Simulation summary

[vdW-DF3-opt2] Zr6Ag7F31 [R-3]: calculated band gap = 2.72 eV
[r2SCAN+rVV10+SOC] C6F4I2 [P21/c], +1% biaxial strain in the (001) plane: mean electron effective mass = 0.75 m_e
[DFT-PBEsol] ordered Sr0.5Ca0.5MoO4 [I-4]: volume = 13.6 Å³/atom
[DFT (LDA)] GaInFe6B [P-6], ferromagnetic configuration: net magnetic moment = 1.45 μB/atom
[DFT-r2SCAN] Sn3Si2GeN8 [Cm], at 10 GPa: lowest optical phonon at the zone centre (negative if imaginary) = 109.4 cm⁻¹, mean electronic relative permittivity = 6.078, long-wavelength refractive index (mean over directions) = 2.465
[DFT-PBEsol] CdSnSSe [P2/m], -2.4% (001) biaxial strain: volume = 22.6 Å³/atom
[DFT-PBEsol] ferroelectric LiTaO3 [R3c], -1% uniaxial strain along [1-100]: volume = 10.5 Å³/atom; vs measured: unstrained LiTaO3 (R3c): volume 10.56 Å³/atom (diffraction)
[PET-OMat-S (machine-learned potential)] Rh3CoSb4S4 [R3]: bulk modulus = 120 GPa
[DFT-r2SCAN] LiAu6Mn [C2/m], same cell size and shape as MnAu6Zn: density of states within about 0.2 eV of the Fermi level = 0.301 states/eV per atom, spin polarisation near the Fermi level = -14.83 %, largest spin moment on one atom = 4.242 μB
[DFT-HSE06] ordered Al0.5Ga0.5NbO4 [Cm], uniaxial strain ε = +1% along [001]: calculated band gap = 5.02 eV
[DFT-r2SCAN] Pd2As [Cmc21]: longest distance from As to its first shell of neighbours = 2.918 Å
[DFT-r2SCAN] Sc6Si2BC [C2/m]: mean distance from the Sc site to its 2 nearest neighbours = 2.344 Å